First-principles data

compound; symmetry; method; remark; result; experiment
AsBO3Sr3; P6_3/mmc, #194; r2SCAN; -; E_f -2.63 eV atom⁻¹; -
hexagonal Si2Y; -; PET-OMat-S (machine-learned potential); -; volume 19.1 A^3/atom; volume = 17.53 Å³/atom (diffraction)
BrCl3K2O2Os; Fmm2, #42; MACE-MPA-0+D3(BJ) (machine-learned potential); doubtful: the cell and its end members may not have kept one structure; excess enthalpy over a mechanical mixture of I4/mmm K2OsO2Cl4 and I4/mmm K2OsO2Br4 0.010 meV/atom; -
MgWPd6; P4/mmm; LDA; -; calculated E_gap 0.00 eV; -
Al6PSb5; P3m1, #156; PET-MAD-S 1.6 (machine-learned potential); without LO-TO splitting; highest-frequency Γ mode without LO–TO splitting 410 cm⁻¹; -
AlAu2Zr; Fm-3m, #225; PET-OMAD-S (machine-learned potential); -; volume 17.7 A^3/atom; -
Hg5S3Te2; I-4m2; PET-MAD-S 1.6 (machine-learned potential); -; compression modulus 47 GPa; -
Ca2AuB; R3m; SevenNet-l3i5 (machine-learned potential); -; E_f -0.17 eV atom⁻¹; -
NiTaTi; Fmmm, #69; revTPSS; -; electronic DOS in a window of about ±0.2 eV centered on the Fermi energy 1.043 states/eV per atom; -
Ag2PbTe3; Imm2, #44; LDA; -; volume 32.6 A^3/atom; -
BeMgS6Zn4; P3m1, #156; PBEsol; -; E_f -0.94 eV atom⁻¹; -
Ga2HfScTa2; Imma, #74; PBEsol; -; volume 18.5 A^3/atom; -